Calculated properties

A (0001) slab of InCu$_3$O$_2$ in R$\bar{3}$m (6.5 Å thin film) was studied in PBEsol, where its EA equals 3.92 eV.

The Bi$_{\mathrm{Te}}$ defect in HfSTe in P3m1 (1-in-9 replacement) was studied in optB88-vdW (remark: doubtful: it includes the strain energy of another functional's geometry), where its substitution energy equals 1.62 eV.

Within PBEsol, the Vac$_{\mathrm{Te}}^{0}$ defect (next to 3 Bi) in a sheet of MnBi$_2$Te$_4$ (simulation box of 28 atoms) (remark: doubtful) is found to have an EA of 4.39 eV.

Within LDA, the Zr$_{\mathrm{i}}^{0}$ defect in ordered Hf$_{0.25}$Zr$_{0.75}$O$_2$ in Amm2 (relative to the pure elements, supercell of 24 atoms) (remark: doubtful: it includes the strain energy of another functional's geometry) is found to have an energy of formation of 2.14 eV.

Within r2SCAN+D3(BJ), an atomically thin sheet of As$_2$Se$_3$ in C2/m (2L) is found to have an E$_{vac}$ − E$_{VBM}$ of 5.23 eV.

Within PBE, the Mg$_{\mathrm{Li}}$ defect in Li$_3$Ag in P6$_3$/mmc (1-in-18 replacement) is found to have a N(E) within ~0.4 eV of E$_F$ of 0.337 states/eV per atom.

Within r2SCAN, the Y$_{\mathrm{K}}$ defect in KCuH$_3$ in I4/mcm (1-in-8 replacement) is found to have a lattice constant a of 5.668 Å and a mean dopant–neighbour distance over the 12 closest atoms of 2.424 Å.

Within PET-OMat-S (machine-learned potential), a (110) slab of LiNiCdIn in F$\bar{4}$3m (6.8 Å thin film) is found to have a surface energy σ of 0.84 J/m^2.

Measurements on bulk Cs2PtBr6 (Fm-3m) find an optical gap of 1.88 eV (powder). Within PBE0@PBE, a (110) slab of vacancy-ordered double perovskite Cs$_2$PtBr$_6$ (11.3 Å thin film) is found to have a theoretical E$_g$ of 3.11 eV.

When Ti (phase not stated) is measured, the mean surface energy is 1.69 J/m² (at the melting point). A (11$\bar{2}$0) slab of ω-Ti (6.9 Å thin film) was studied in r2SCAN (remark: doubtful: it includes the strain energy of another functional's geometry), where its surface energy σ equals 2.35 J/m^2.

Within MACE-MPA-0 (machine-learned potential), InPb$_3$Al$_8$ in P$\bar{3}$m1 is found to have a shear modulus (VRH average) of 5.83 GPa, a Young's modulus E in the Hill approximation of 16.77 GPa, an elastic stiffness constant C$_{11}$ of 51.74 GPa, an elastic stiffness constant C$_{12}$ of 40.58 GPa, an elastic stiffness constant C$_{13}$ of 40.39 GPa and an elastic stiffness constant C$_{33}$ of 52.44 GPa.

Within PBE, anti-Ruddlesden–Popper Ca$_4$Bi$_2$O is found to have a hole eff. mass (directional harmonic avg.) of 0.179 m_e.

SrCaTiSnO$_6$ in I$\bar{4}$ was studied in PBE (remark: doubtful), where its hole eff. mass (directional harmonic avg.) equals 2.196 m_e.

Within RPBE, a (11$\bar{2}$0) slab of α-GeTe in R3m (12.7 Å thin film) (remark: doubtful: it includes the strain energy of another functional's geometry) is found to have a surface energy σ of 0.09 J/m^2.

A (11$\bar{2}$0) slab of Al$_2$NP in P3m1 (8.7 Å thin film) was studied in PBE, where its theoretical E$_g$ equals 1.11 eV.

Experiment gives ZnTe (F-43m) an ionisation energy of 5.79 eV. Within PBE, the (10-10) surface of wurtzite ZnTe in P63mc (7.5 Å film) is found to have an E$_{vac}$ − E$_{VBM}$ of 5.26 eV.

Within PBEsol, the Vac$_{\mathrm{P}}^{0}$ defect (site 3 of 5) in Ga$_3$Al$_3$P$_5$As in P3m1 (simulation box of 36 atoms) (remark: doubtful: the moment doesn't fit the electron count, so bands are partly filled on this k-mesh) is found to have a total spin magnetic moment of the cell of 0.875 μB and a largest single-site spin moment (m$_{max}$) of 0.074 μB.

Within PBE+D3(BJ), TiMoS$_4$ in Cm is found to have an enthalpy of formation of -1.09 eV atom⁻¹.

Ti$_3$CN$_2$ in P$\bar{3}$m1 was studied in PBEsol, where its N(E) within ~0.2 eV of E$_F$ equals 0.375 states/eV per atom.

Within PBEsol, a (0001) slab of trigonal Te (9.9 Å thin film) (remark: doubtful) is found to have a mean nearest-neighbor separation of 2.804 Å and a shortest interatomic distance of 2.730 Å.

AlGaNP in Pm was studied in r2SCAN, where its theoretical energy gap between occupied and unoccupied states equals 0.043 eV.

Measurements on MgF2 (P42/mnm) find a band gap of 12.0 eV. Within HSE06@PBE, tetragonal MgF$_2$ is found to have a theoretical E$_g$ of 9.34 eV.

Experimentally, Cs2LiInCl6 (R-3m) has a volume of 28.02 Å³/atom (diffraction). Within SevenNet-0 (machine-learned potential), Cs$_2$LiInCl$_6$ in R$\bar{3}$m is found to have an atomic volume of 29.7 Å^3/atom.

Within PBE+D3, ordered GaSe$_{0.875}$S$_{0.125}$ in P1 is found to have a theoretical widest DOS gap near the Fermi level E$_F$ of 0.896 eV and a theoretical energy gap between occupied and unoccupied states of 0.896 eV.